Computed values

When GaAuCa2O4 [P4/mmm, tetragonal] is calculated with MACE-MPA-0 (machine-learned potential), the average volume per atom is 13.5 A^3/atom.
When LaCu2Si2 [I4/mmm] is calculated with PET-OMAD-S (machine-learned potential), the average volume per atom is 16.5 A^3/atom.
When ordered InGa0.5Al0.5S3 [R3, rhombohedral] is calculated with GGA-PBEsol, the average volume per atom is 19.7 A^3/atom.
When CoNiSi4 [P4/mmm] is calculated with GGA-PBEsol, the average volume per atom is 12.6 A^3/atom.
We ran GGA-PBE on Sn2ScCuO6 [R3, rhombohedral] and found that its average volume per atom is 12.5 A^3/atom.
We ran optB88-vdW on CuO [P42/mmc] and found that its average volume per atom is 11.2 A^3/atom. Experimentally, CuO (C2/c) has a volume of 10.13 Å³/atom (diffraction).
When Sn4S7Se [R3m] (-1.6% biaxial strain in the (10-10) plane) is calculated with LDA, the average volume per atom is 22.4 A^3/atom.
We ran PET-OMAD-S+D3(BJ) (machine-learned potential) on ordered Ga0.875Al0.125P0.375As0.625 [Cm, monoclinic] (biaxial ε_∥ = +0.8%, (001) plane) and found that its average volume per atom is 21.3 A^3/atom.
We ran r²SCAN on C40 TaSi2 [P6_422, hexagonal] and found that its average volume per atom is 14.4 A^3/atom. Experiment gives TaSi2 (P6422) a volume of 14.47 Å³/atom (diffraction).
When TiC [P63/mmc] (+1% biaxial strain in the (10-10) plane) is calculated with GFN1-xTB (tight binding), the average volume per atom is 11.6 A^3/atom. Experimentally, unstrained TiC (Fm-3m) has a volume of 10.13 Å³/atom (diffraction).
When ZnIn2Pd [Pmm2, orthorhombic] is calculated with GGA-PBEsol, the average volume per atom is 18.3 A^3/atom.
When ordered W0.5Mo0.5Se1.75Te0.25 [Pm, monoclinic] (biaxial ε_∥ = +2%, (001) plane) is calculated with PBE+D3(BJ), the average volume per atom is 21.0 A^3/atom.
When CuCoNb2 [Pm, monoclinic] is calculated with GGA-PBEsol, the average volume per atom is 14.0 A^3/atom.
When Pb3Sr [Pm-3m, cubic] is calculated with PBE+D3(BJ), the average volume per atom is 31.5 A^3/atom. Measurements on Pb3Sr (P4/mmm) find a volume of 30.84 Å³/atom (diffraction).
When AlBN2 [P3m1, trigonal] is calculated with GGA-PBEsol, the average volume per atom is 8.2 A^3/atom.
We ran GFN1-xTB (tight binding) on NbWSSe3 [P3m1, trigonal] (remark: doubtful: it relaxed to a cell whose proportions differ from the given one's by over 8%) and found that its average volume per atom is 17.8 A^3/atom.
We ran GGA-PBE on BaS2 [I4/mmm, tetragonal] and found that its average volume per atom is 31.0 A^3/atom. When BaS2 (C2/c) is measured, the volume is 29.04 Å³/atom (diffraction).
When HgRu3C [Pm-3m, cubic] (ε_[110] = -2%, uniaxial) is calculated with GGA-PBEsol (remark: doubtful), the average volume per atom is 13.3 A^3/atom.
When Ga4InN4Sb [R3m, rhombohedral] is calculated with LDA, the average volume per atom is 14.9 A^3/atom.
When Hg3SeTe2 [P3m1, trigonal] is calculated with r²SCAN, the average volume per atom is 33.5 A^3/atom.
We ran LDA on hcp Cu (biaxial ε_∥ = -2%, (0001) plane) and found that its average volume per atom is 10.7 A^3/atom. Experimentally, unstrained Cu (Fm-3m) has a volume of 11.81 Å³/atom (diffraction).
When α-cristobalite SiO2 is calculated with GGA-PBEsol, the average volume per atom is 15.0 A^3/atom. Experiment gives it a volume of 14.36 Å³/atom (301 K, diffraction).
When YCr4Al8 [I4/mmm] is calculated with GGA-PBE, the average volume per atom is 15.5 A^3/atom.
When ZnTi2N2 [P4mm, tetragonal] (at 10 GPa) is calculated with MACE-MPA-0 (machine-learned potential) (remark: doubtful: it relaxed to a cell whose proportions differ from the given one's by over 8%), the average volume per atom is 13.1 A^3/atom.
We ran GGA-PBEsol on Pt6CoMn [Pmm2, orthorhombic] and found that its average volume per atom is 14.3 A^3/atom.
We ran GGA-PBEsol on ordered Ta0.5Nb0.5Al3 [C2/m, monoclinic] (at 8 GPa) and found that its average volume per atom is 14.8 A^3/atom.
When Te [C2/m, monoclinic] (at 0.5 GPa) is calculated with GGA-PBEsol, the average volume per atom is 30.7 A^3/atom. As measured, Te (P3121) at ambient pressure has a volume of 33.99 Å³/atom (diffraction).
When GaB3N2Sb2 [Pmm2, orthorhombic] is calculated with rev-vdW-DF2, the average volume per atom is 16.5 A^3/atom.
When α-Ga2O3 [R-3c] is calculated with GGA-PBEsol, the average volume per atom is 9.7 A^3/atom. Measurements on Ga2O3 (C2/m) find a volume of 10.44 Å³/atom (273 K, diffraction).
We ran LDA on RhSn [P213] (-1% uniaxial strain along [110]) and found that its average volume per atom is 16.5 A^3/atom. In experiments on unstrained RhSn (P213), the volume is 16.92 Å³/atom (diffraction).
We ran GGA-PBEsol on YLaMgO4 [I4mm, tetragonal] (at 2 GPa) and found that its average volume per atom is 12.4 A^3/atom.
When AlIn2Cu3O6 [C2/m, monoclinic] is calculated with SevenNet-0 (machine-learned potential), the average volume per atom is 12.9 A^3/atom.